{"compound": "paramelaconite (Cu4O3)", "system": "+3.6% isotropic strain within the (001) plane", "method": "MACE-MPA-0 (machine-learned potential)", "energy relative to the unstrained cell [meV/atom]": 10.65, "mean in-plane stress, positive in tension [GPa]": 3.724}
{"compound": "vacancy-ordered double perovskite cesium hexachlorotungstate(IV)", "space_group": "Fm-3m, #225", "method": "PET-OMat-S (machine-learned potential)", "volume [Å³/atom]": 33, "experimental value": "volume 29.87 Å³/atom (293 K, diffraction)"}
{"compound": "ordered Sn0.5Ge2.5N4", "space_group": "R-3m, #166", "system": "-2.4% isotropic strain within the (11-20) plane", "method": "MACE-MPA-0 (machine-learned potential)", "energy relative to the unstrained cell [meV/atom]": 17.00, "mean in-plane stress, positive in tension [GPa]": -10.81}
{"compound": "TiGaSb", "space_group": "Fdd2", "system": "+2.4% biaxial strain in the (010) plane, other dimensions held", "method": "LDA", "density of states within about 0.2 eV of the Fermi level [states/eV per atom]": 0.379, "energy relative to the unstrained cell [meV/atom]": 13.62, "mean in-plane stress, positive in tension [GPa]": 4.853}
{"compound": "body-centered cubic gold", "method": "SevenNet-0 (machine-learned potential)", "volume [Å³/atom]": 18, "experimental value": "Au (Fm-3m): volume 16.96 Å³/atom (diffraction)"}
{"compound": "CaFe2O4 (calcium ferrite)", "space_group": "Cmcm, #63", "system": "under uniaxial strain of +2% in the [001] direction, other dimensions fixed", "method": "rigid-ion Morse (force field)", "energy relative to the unstrained cell [meV/atom]": 4.029, "uniaxial stress, positive in tension [GPa]": 6.137}
{"compound": "Lu2TaNbO8", "space_group": "P2", "method": "TPSS", "computed band gap [eV]": 3.6}
{"compound": "CdSiN2", "space_group": "R3m, #160", "system": "at 4 GPa", "method": "rSCAN", "volume [Å³/atom]": 12}
{"compound": "Ge2ZrTiO6", "space_group": "P4mm, #99", "method": "SevenNet-0 (machine-learned potential)", "remark": "without LO-TO splitting", "highest zone-center phonon frequency [cm-1]": 881}
{"compound": "Li2NaKSe2", "space_group": "P4mm, #99", "method": "PBE", "lattice constant a [Å]": 4.369, "lattice constant c [Å]": 7.196, "density [g/cm³]": 2.828, "mean distance to the nearest neighbour [Å]": 2.809, "shortest distance from Na to its first shell of neighbours [Å]": 3.194, "longest distance from Na to its first shell of neighbours [Å]": 3.880}
{"compound": "Pb3SSe2", "space_group": "C2/m, #12", "system": "+2.4% isotropic strain within the (001) plane", "method": "SevenNet-0 (machine-learned potential)", "volume [Å³/atom]": 30}
{"compound": "Pb9Ni2K", "space_group": "P6/mmm, #191", "method": "PBE", "largest spin moment on one atom [μB]": 0.000}